Simulation summary

We ran DFT-PBEsol on TiWCN (Cm) and found that its heat of formation is -0.8 eV per atom.

We ran revPBE+D3 on BiF3 (No. 194) and found that its heat of formation is -2.5 eV per atom. In the lab, BiF3 (phase not stated) shows a formation enthalpy of -217.6 kcal/mol (298 K).

When Cs2Te (No. 194) is calculated with PBE+D3, the heat of formation is -1.0 eV per atom. As measured, Cs2Te (Pnma) has a formation enthalpy of -363 kJ/mol (at 298.15 K, by solution calorimetry).

We ran DFT-PBE on Hf2ZrC3 (No. 164) and found that its heat of formation is -1.0 eV per atom.

We ran DFT-r2SCAN on Ti3Pt3Ge2Si (C2221) (remark: doubtful: it includes the strain energy of another functional's geometry) and found that its heat of formation is -1.0 eV per atom.

When TaW2Mo2C5 (P-6m2) (P-6m2 order with 13% unlike pairs) is calculated with DFT (LDA) (remark: doubtful: it includes the strain energy of another functional's geometry), the heat of formation is -0.3 eV per atom.

We ran PET-MAD-S 1.6 (machine-learned potential) on Sc2GaN3 (No. 139) and found that its heat of formation is -1.5 eV per atom.

When LaPd5 (No. 191) is calculated with DFT-PBE (remark: doubtful: it includes the strain energy of another functional's geometry), the heat of formation is -0.6 eV per atom.

We ran PET-OMat-S (machine-learned potential) on PdHgPb4 (No. 97) and found that its heat of formation is -0.1 eV per atom.

When Ge11Sn3 (No. 8) is calculated with PET-OMAD-S (machine-learned potential), the heat of formation is 0.0 eV per atom.

When PbReS2Se2 (No. 156) is calculated with rev-vdW-DF2, the heat of formation is 0.0 eV per atom.

We ran PBE+D4 on CdTe5 (No. 53) and found that its heat of formation is 0.1 eV per atom.

We ran vdW-DF on Ba3HfSn2O9 (No. 123) (remark: doubtful: it includes the strain energy of another functional's geometry) and found that its heat of formation is -2.7 eV per atom.

When In3P2As (No. 156) is calculated with DFT-r2SCAN, the heat of formation is -0.4 eV per atom.

We ran SevenNet-0 (machine-learned potential) on TiGe (I-4m2) and found that its heat of formation is -0.4 eV per atom.

We ran PET-OMat-S (machine-learned potential) on ScGeSbS4 (No. 67) and found that its heat of formation is -0.7 eV per atom.